Computed values

W3Si4C7 (space group R3m), under 7.5 GPa / v2-sregTM / near-Fermi-level density of states (DOS, window half-width ≈ 0.4 eV): 0.322 states/eV per atom
RbGeCl3 (space group Cmcm) / DFT (PBEsol) / hole eff. mass (directional harmonic avg.): 0.502 mₑ / modulus of rigidity (Hill average): 12.34 GPa / E_VRH: 32.04 GPa / relative energy E_rel (reference: R-3 structure): -0.05 meV per atom / νH: 0.298
K2HgSe2 (space group C2/m) / PET-OMat-S (machine-learned potential) / modulus of rigidity (Hill average): 5.00 GPa / E_VRH: 13.14 GPa / νH: 0.315 / longitudinal wave velocity of the polycrystalline aggregate: 2.249 km/s / shear sound speed (polycrystalline): 1.168 km/s / Debye temperature ΘD from the average sound velocity: 114.2 K
Ba6SbP5 (space group P31m) / vdW-DF3-opt2 (remark: doubtful: it includes the strain energy of another functional's geometry) / formation energy per atom: -1.04 eV/atom
ludlockite PbFe4As10O22, (001) in-plane biaxial strain of +0.5% / r²SCAN+rVV10 (remark: not the ground state) / distance from lead to the furthest atom in its first coordination sphere: 2.905 Å
SrCu2O2 (space group I41/amd), -1% biaxial strain in the (100) plane / DFT (PBEsol) / hole eff. mass (directional harmonic avg.): 0.682 mₑ / total energy per atom referenced to zero strain: 1.818 meV per atom / average in-plane stress (tensile positive): -1.906 GPa
Fe3Ni5 (space group P4/mmm) / PBEsol+SOC / near-Fermi-level density of states (DOS, window half-width ≈ 0.2 eV): 0.799 states/eV per atom / largest local spin magnetic moment μ_spin: 2.618 μB / largest magnitude of the atomic orbital moment μL: 0.054 μB
beta-quartz SiO2 / r2SCAN meta-GGA (remark: without LO-TO splitting) / maximum zone-center phonon frequency (no LO-TO splitting): 1206 cm^-1; vs experiment: SiO2 (rutile (stishovite), P42/mnm): highest zone-centre phonon 967 cm⁻¹ (Raman scattering)
Ba2CdBi2 (space group Cmc21) / r2SCAN meta-GGA / formation energy per atom: -0.96 eV/atom
KAsTi2O6 (space group Amm2), under 6 GPa / TPSS (remark: doubtful) / electron effective mass m*: 1.00 mₑ
TiFe3Al2 (space group P4/mmm) / AM05 / near-Fermi-level density of states (DOS, window half-width ≈ 0.2 eV): 0.999 states/eV per atom / electron spin polarization in an energy window around EF: -53.89 % / largest local spin magnetic moment μ_spin: 0.929 μB
MgLa2Zn3 (space group P4/mmm), strained +1.5% in shear between [110] and [001] / HSE06 hybrid DFT / near-Fermi-level density of states (DOS, window half-width ≈ 0.2 eV): 0.721 states/eV per atom
Ti7W6 (space group R-3m) / rVV10 (remark: doubtful: it includes the strain energy of another functional's geometry) / formation energy per atom: 0.10 eV/atom
LaAg4Al2 (space group I4/mmm) / r2SCAN meta-GGA / mean atomic volume: 19.3 Å3/atom
CdGeO3 (space group R-3c) / TASK / hole eff. mass (directional harmonic avg.): 1.851 mₑ / median ħω of optical transitions: 11.25 eV
Cd4Pd2GaAl (space group P-6m2) / r2SCAN meta-GGA / volumetric mass density: 8.518 g/cm³ / avg. NN distance rNN: 2.715 Å / unit-cell edge length a: 4.403 Å / lattice constant c: 8.814 Å / Cd-site bond length averaged over the 11 nearest neighbours: 2.941 Å
Gd4SnPTe2 (space group Imma), C2/m order with 46% unlike pairs / DFT (PBEsol) / formation energy per atom: -1.35 eV/atom
K2VFCl4 (space group P4/mmm) / r2SCAN meta-GGA / near-Fermi-level density of states (DOS, window half-width ≈ 0.2 eV): 0.341 states/eV per atom / electron spin polarization in an energy window around EF: 100 % / largest local spin magnetic moment μ_spin: 1.874 μB
Zr3Bi2As (space group Cmcm) / PET-OMAD-S (machine-learned potential) (remark: without LO-TO splitting) / maximum zone-center phonon frequency (no LO-TO splitting): 219 cm^-1
CdIn2O4 (space group R3m) / r2SCAN meta-GGA / formation energy per atom: -1.67 eV/atom
rhombohedral S (space group R-3), +2.25% biaxial strain in the (0001) plane, other dimensions held / r²SCAN+D3(BJ) / hole eff. mass (directional harmonic avg.): 2.433 mₑ / total energy per atom referenced to zero strain: 2.226 meV per atom / average in-plane stress (tensile positive): 0.760 GPa
Ta5Ga3 (space group I4/mcm), (110) in-plane biaxial strain of -0.8% / PET-MAD-S 1.6 (machine-learned potential) / mean atomic volume: 16.4 Å3/atom
Be2Si2NAs3 (space group C2) / HSE06 hybrid DFT / formation energy per atom: -0.38 eV/atom
MgAu2Al (space group Fm-3m) / PET-OMAD-S (machine-learned potential) / formation energy per atom: -0.50 eV/atom